Simulation summary

formula & space group & case & theory & result & measured \\
\hline
diamond (carbon) & - & - & DFT (r2SCAN) & v$_{L}$ (polycrystal) 18.30 km s⁻¹; isotropic aggregate V$_{S}$ 12.46 km s⁻¹; θ$_{D}$ from the mean sound velocity 2270 K & longitudinal speed of sound 18.3 km/s (diamond), transverse speed of sound 12.8 km/s (diamond), Debye temperature 1860 K (diamond, 3-layer polytype, calorimetric, fitted where Cm = half of 3R) \\
yttrium pyrogermanate (Y$_{2}$Ge$_{2}$O$_{7}$) & C2/m & - & AM05 & V/N 14 Å³ per atom & Y2Ge2O7 (P43212): volume 13.01 Å³/atom (295 K, diffraction) \\
magnesium platinum gallium silicide (Mg$_{4}$Pt$_{2}$GaSi) & P$\bar{6}$m2 & (11$\bar{2}$0)-oriented surface, 6.5-Å-thick slab & DFT (r2SCAN) & calculated band gap E$_{g}$ 0.0 eV & - \\
intermetallic SrCa$_{2}$LaRu & P4/mmm & La$_{\mathrm{Ru}}$ (q = 0) defect, 30-atom simulation cell & hybrid DFT (HSE06) & average DOS within approximately ±0.4 eV of the Fermi level 0.697 states/eV per atom & - \\
Ba2CuO3 & Immm & Ta substituting for Cu, 1 in 5 & DFT (r2SCAN) & average DOS within approximately ±0.4 eV of the Fermi level 0.144 states/eV per atom & - \\
CoSbO$_{4}$ & C2/c & - & DFT (PBEsol) & V/N 12 Å³ per atom & - \\
intermetallic Nb$_{2}$Ru$_{2}$Au & P4/mbm & V$_{\mathrm{Au}}$ (q = 0) defect, 30-atom simulation cell & DFT (r2SCAN) & average DOS within approximately ±0.4 eV of the Fermi level 0.639 states/eV per atom & - \\
palladium copper arsenide (Pd$_{7}$CuAs$_{2}$) & I4/mmm & - & MS-B86bl & average DOS within approximately ±0.4 eV of the Fermi level 0.494 states/eV per atom & - \\
D019 WIr3 & P63/mmc & Ru substituting for Ir, 1 in 18 & DFT (r2SCAN) & average DOS within approximately ±0.4 eV of the Fermi level 0.506 states/eV per atom & - \\
intermetallic Rh$_{3}$Ga (311) surface & Pm$\bar{3}$m & 11.4-Å-thick slab & DFT (r2SCAN) & calculated band gap E$_{g}$ 0.0 eV & - \\
Sc3Si & Pnma & - & DFT (PBEsol) & average DOS within approximately ±0.4 eV of the Fermi level 1.268 states/eV per atom & - \\
silver indium gallium telluride (Ag$_{2}$InGaTe$_{4}$) & I$\bar{4}$2m & Ag$_{\mathrm{Ga}}$ (q = 0) defect, 32-atom simulation cell & DFT-LDA & calculated gap between the highest occupied and lowest unoccupied levels 0.000 eV & - \\
scandium hafnium zirconium nitride (Sc$_{4}$Hf$_{3}$ZrN$_{8}$) & R$\bar{3}$m & C$_{\mathrm{N}}$ defect (next to 2 Hf, 3 Sc and 1 Zr), on 1 of 16 sublattice sites & DFT (r2SCAN) & substitution energy 1.9 eV & - \\
intermetallic Mg$_{2}$Y (001) surface & I4$_{1}$/amd & 6.9-Å-thick slab & DFT (r2SCAN) & γ$_{surf}$ 0.9 J/m2 & - \\
Al$_{4}$GaInSb$_{6}$ & Cm, no. 8 & - & DFT (r2SCAN) & average electron effective mass 0.09 m_0 & - \\
yttrium zirconium nitride (Y$_{5}$ZrN$_{6}$) & C2/m & B$_{\mathrm{N}}$ defect (site 1 of 2), on 1 of 18 sublattice sites & DFT (PBEsol) & average DOS within approximately ±0.4 eV of the Fermi level 0.156 states/eV per atom & - \\